{"compound": "CaMn2PAs", "space_group": "P3m1", "system": "(11-20)-oriented surface, film thickness 3.7 Å", "method": "DFT (LDA)", "work function φ [eV]": 4.0}
{"compound": "PtNiAl2", "space_group": "I4/mmm", "system": "(100) surface, 4.1 Å film", "method": "DFT-r2SCAN", "work function φ [eV]": 4.9}
{"compound": "WMo2S2Se4", "system": "V_Mo (q = 0) (next to 4 S and 2 Se) in a sheet, periodic cell with 27 atoms", "method": "DFT (LDA)", "remark": "doubtful", "work function φ [eV]": 5.4}
{"compound": "3R-TaS2", "system": "ultrathin sheet, 1 ML", "experiment": "TaS2 (P63/mmc): work function = 5.6 eV", "method": "MS2", "work function φ [eV]": 6.1}
{"compound": "Hf2ZrTi2N5", "space_group": "I4/mmm", "system": "(110)-oriented surface, film thickness 4.4 Å", "method": "DFT-PBEsol", "work function φ [eV]": 2.8}
{"compound": "Ir3Pt", "space_group": "Pmmn", "system": "(001)-oriented surface, film thickness 10.9 Å", "method": "DFT-PBE", "work function φ [eV]": 4.9}
{"compound": "In2AlP2Sb", "space_group": "Imm2", "system": "(010)-oriented surface, film thickness 6.3 Å", "method": "DFT-PBE", "work function φ [eV]": 4.6}
{"compound": "HfNi2Si2", "space_group": "I4/mmm", "system": "(100)-oriented surface, film thickness 9.3 Å", "method": "DFT-PBE", "work function φ [eV]": 4.6}
{"compound": "MnFeP2S6", "space_group": "C2", "system": "ultrathin sheet, number of layers: 2", "method": "rev-vdW-DF2", "work function φ [eV]": 5.3}
{"compound": "Zn2NCl", "space_group": "P3m1", "system": "ultrathin sheet, number of layers: 4", "method": "PBE+D3(BJ)", "remark": "doubtful", "work function φ [eV]": 3.0}
{"compound": "tetragonal BaFe2As2", "system": "(100)-oriented surface, film thickness 7.8 Å", "experiment": "BaFe2As2 (122-type iron arsenide, I4/mmm): work function = 1.8 eV ((001) face, photoemission spectroscopy)", "method": "r²SCAN+rVV10", "remark": "doubtful", "work function φ [eV]": 3.1}
{"compound": "PdNiSi", "space_group": "P3m1", "system": "(11-20)-oriented surface, film thickness 5.9 Å", "method": "DFT (LDA)", "work function φ [eV]": 4.8}